DFT results

When trigonal cesium zirconium chloride in No. 164 (under uniaxial strain of +1% in the [1-100] direction) is calculated with r2SCAN, the volume is 32 A^3/atom. Experimentally, unstrained Cs2ZrCl6 (Fm-3m) has a volume of 31.50 Å³/atom (diffraction).
When trigonal CdHg2Zn3Se6 in No. 156 is calculated with r2SCAN, the volume is 26 A^3/atom.
We ran PBEsol on monoclinic KNaTl2I4 in No. 10 (under uniaxial strain of -3% in the [100] direction) and found that its volume is 39 A^3/atom.
We ran HSE06 on TaMo2Mn in Immm and found that its volume is 15 A^3/atom.
We ran MACE-MPA-0 (machine-learned potential) on rhombohedral Mg2Hg2Se3Te in No. 160 (ε_biax = -2% in the (11-20) plane) and found that its volume is 30 A^3/atom.
We ran MACE-MPA-0 (machine-learned potential) on monoclinic MgPb2SnSe3S in No. 6 and found that its volume is 27 A^3/atom.
When monoclinic Sc2In3AlN6 in No. 12 is calculated with r2SCAN+D3(BJ), the volume is 11 A^3/atom.
When LaSc2O4I in P4/mmm is calculated with PBEsol, the volume is 17 A^3/atom.
We ran r2SCAN on tetragonal Mg2TiAl in No. 123 and found that its volume is 18 A^3/atom.
When tetragonal CsRbGeBr4 in No. 107 is calculated with HISS, the volume is 38 A^3/atom.
We ran r2SCAN on cubic Ti3Sn in No. 221 and found that its volume is 18 A^3/atom.
We ran PBEsol on trigonal CaMg5Bi4 in No. 164 and found that its volume is 28 A^3/atom.